DFT results

monoclinic GdIn2O4 (space group P2_1/m, #11) | r²SCAN (remark: the magnetic order is undecided) | largest atomic moment 6.86 μB | magnetisation 0.00 T | size of the spin polarisation at Fermi level 0.00 % | lead of parallel spins over the best other order -3 meV per magnetic atom
rhombohedral Co7Fe2Si3O16 (space group R3m, #160) | HSE06 | theoretical band gap 2.4 eV
orthorhombic Zn3SiAs4 (space group Pmna, #53) | r2SCAN+rVV10 | net moment 0.0 μB/atom
tetragonal NaCoH4 (space group P4/mmm, #123) | r²SCAN (remark: the crystal is unstable) | mean energy to give off all its H2 0.06 eV per molecule
monoclinic HfZr4C4 (space group Cm, #8) | r²SCAN | energy of formation -1.0 eV/atom
Mn2VSi (space group Fm-3m), j: 1.2, double counting: fixed, bands: r2scan, kelvin: 600 | r2SCAN+DMFT at 600 K with J = 1.2 eV and a fixed double counting | magnetic ions' share of the states at the poorer edge of the gap by DMFT, taken as 0 if there is no gap or a wide band sets it 0.00 %
BaCu4N2 (space group P1) | r²SCAN | density 6.40 g/cm³ | energy above competing phases 147 meV/atom | cohesive energy 4.03 eV/atom | states at Fermi level 0.34 per eV per atom
monoclinic GdIn3O6 (space group P2/c, #13) | r²SCAN | volume 14 Å³/atom
monoclinic NiZr2O5 (space group P2_1/c, #14) | r2SCAN+U | largest atomic moment 1.64 μB | magnetisation 0.00 T | lead of parallel spins over the best other order -62 meV per magnetic atom
rhombohedral Mg3ScN3 (space group R-3m, #166) | r²SCAN | volume 12 Å³/atom
tetragonal VMo2Cr (space group P4/nmm, #129) | r²SCAN | largest atomic moment 2.01 μB | magnetisation 0.00 T | size of the spin polarisation at Fermi level 0.00 % | lead of parallel spins over the best other order -107 meV per magnetic atom
CuCdSbSe3 (space group P213) | r2SCAN+rVV10 | volume 28 Å³/atom
KNdTc2O6 (space group R32) | r²SCAN (remark: 4f moments left out) | largest atomic moment 1.46 μB | magnetisation 0.00 T | lead of parallel spins over the best other order -332 meV per magnetic atom
tetragonal RbNaLaTaO5 (space group P4/nmm, #129) | r2SCANh | theoretical band gap 5.0 eV
orthorhombic Fe5Ir7 (space group Cmmm, #65), (061) surface plane | r²SCAN | surface energy 2.4 J/m2
Co2PdS4 (space group Imma) | PBEsol | energy of formation -0.5 eV/atom
tetragonal MnCoAl2 (space group P4/mmm, #123) | r²SCAN | density 5.63 g/cm³ | energy above competing phases 20 meV/atom | cohesive energy 4.19 eV/atom | states at Fermi level 0.33 per eV per atom
orthorhombic ZnSn3Sb2 (space group Pmma, #51) | HSE06 with spin-orbit coupling | band gap by HSE06 with spin-orbit coupling 0.00 eV | inversion energy by HSE06 (negative if inverted) -0.35 eV
tetragonal AlAsO4 (aluminum arsenate) (space group I-4, #82), (100) surface plane | r2SCAN+rVV10 | ionization energy 8.8 eV
hexagonal PdPt9 (space group P-6m2, #187) | r²SCAN | density 20.24 g/cm³ | energy above competing phases 20 meV/atom | cohesive energy 5.52 eV/atom | states at Fermi level 1.75 per eV per atom
orthorhombic PdO2 (palladium dioxide) (space group Pbcn, #60), treated as non-magnetic | r²SCAN | density 7.33 g/cm³ | cohesive energy 3.69 eV/atom; vs lab value: PdO2 (rutile, P42/mnm): density = 7.44 g/cm³ (powder, pycnometric)
monoclinic RuRe2O6 (space group P2_1/c, #14) | r²SCAN (remark: the magnetic order is undecided) | largest atomic moment 0.21 μB | magnetisation 0.00 T | size of the spin polarisation at Fermi level 0.00 % | lead of parallel spins over the best other order -1 meV per magnetic atom
trigonal Cr3HfV2Te6 (space group P-31m, #162) | r2SCAN+rVV10 | volume 24 Å³/atom
orthorhombic BiIr2O7 (space group Pmm2, #25) | r2SCAN+rVV10 | density 9.80 g/cm³ | energy above competing phases 286 meV/atom | cohesive energy 4.45 eV/atom | states at Fermi level 0.12 per eV per atom
As4Te4ICl3 (space group R3m), light: 520, lifetime: 1, gap: HSE06, bands: semilocal | a photovoltaic cell's simulation (drift-diffusion, with HSE06's gap and AMSET on r2SCAN's bands) | cell efficiency under the laser at 520 nm 36.3 % | open-circuit voltage under the laser at 520 nm 1.04 V | short-circuit current per watt under the laser at 520 nm 418 mA/W | fill factor under the laser at 520 nm 83 %
orthorhombic PdTiO2 (space group Pmma, #51) | r2SCAN+U (remark: the magnetic order is undecided) | largest atomic moment 0.25 μB | magnetisation 0.04 T | size of the spin polarisation at Fermi level 42 % | lead of parallel spins over the best other order 0.0 meV per magnetic atom
NaFe4In2SbO12 (space group Pmna) | r2SCAN+U | volume 12 Å³/atom
orthorhombic Hf3Si8 (space group Pmn2_1, #31), treated as non-magnetic | r²SCAN | theoretical band gap 0.0 eV
monoclinic TiPd3Si3 (space group P2_1/m, #11) | r²SCAN | net moment 0.0 μB/atom
orthorhombic YTaF8 (space group I2_12_12_1, #24) | r2SCAN+rVV10 | volume 13 Å³/atom
rhombohedral YMo (space group R-3m, #166) | r²SCAN | density 6.08 g/cm³ | energy above competing phases 310 meV/atom | cohesive energy 4.57 eV/atom | states at Fermi level 0.86 per eV per atom
orthorhombic YCu (space group Cmcm, #63) | r²SCAN | energy of formation -0.2 eV/atom; vs lab value: YCu (Pm-3m): formation enthalpy = -39 kJ/mol